Calculated properties

compound, space group, system, functional, remark, result, measured
CoIn2, Fddd, "(010) surface, 7.0 Å film", HSEsol, doubtful, electron work function 4.1 eV, -
Ir2LaGeP (100), P4/nmm, 6.2 Å thick film, r²SCAN, -, electron work function 4.0 eV, -
Mg2Ge2PAs3, C2, -, GGA-PBEsol, -, effective mass of electrons 0.09 m0, -
Pb4O2SBr2 (010), C2/m, 8.1 Å thick film, r²SCAN, -, ionization energy 5.3 eV, -
La2Fe4AsPN2, Amm2, -, MACE-MPA-0 (machine-learned potential), -, G_VRH 50.53 GPa; Young's modulus (Voigt–Reuss–Hill average) 127.4 GPa; highest zone-center phonon frequency of the computed cell 439.1 cm-1; ν_VRH 0.261; polycrystalline longitudinal elastic wave velocity vl 4.554 km/s; isotropic aggregate VS 2.591 km/s, -
V2BeO6, C2, "neutral Be self-interstitial, supercell of 36 atoms", r²SCAN, "doubtful: differences from other cells or methods may come from unequal k-meshes, smearings or other settings", highest spin moment of any atom 0.741 μ_B, -
Hf3Ge2, P4/mbm, "In substituting for Hf (4-fold site), 1 in 18", r²SCAN, -, substitutional energy 1.6 eV, -
MgIn6Sn2, P-3m1, "(11-20) surface, 10.3 Å film", MACE-MPA-0 (machine-learned potential), -, specific surface energy 0.3 J/m^2, -
ZnCo6Ti5 (001), Immm, 12.4 Å thick film, GGA-PBEsol, -, calculated bandgap 0.0 eV, -
ordered MoS1.5Se0.5, R3m, "neutral vacant Se site (site 1 of 2), supercell of 36 atoms", HSEsol, -, calculated width of the largest electronic gap close to EF 0.637 eV; calculated HOMO-LUMO energy gap ΔEHL 0.637 eV, "MoS1.5Se0.5 (alloy, P63/mmc): optical gap = 1.79 eV (1 layer, photoluminescence)"
Al5P2AsSb2 (100), Imm2, 4.1 Å thick film, r²SCAN, -, ionization energy 5.8 eV, -
Zr2Ti2Al3, Cmmm, -, HSE, -, calculated bandgap 0.0 eV, -
TaW6, I4/mmm, -, PET-OMAD-S (machine-learned potential), without LO-TO splitting, highest Γ-point phonon frequency 202 cm-1, -
Ga8Pd4Y, I4/mmm, -, GGA-PBEsol, -, elastic constant C33 201.3 GPa; elastic constant C44 43.14 GPa; ν_VRH 0.326, -
AlAg2NaF6, R-3, "neutral Li interstitial, supercell size: 30 atoms, reference: pure elements", SevenNet-0 (machine-learned potential), -, energy of formation -1.8 eV, -
In3La5O, Fmmm, "Fe dopant on an In site (9-fold site), 1/12 substitution", GGA-PBEsol, -, substitutional energy 2.0 eV, -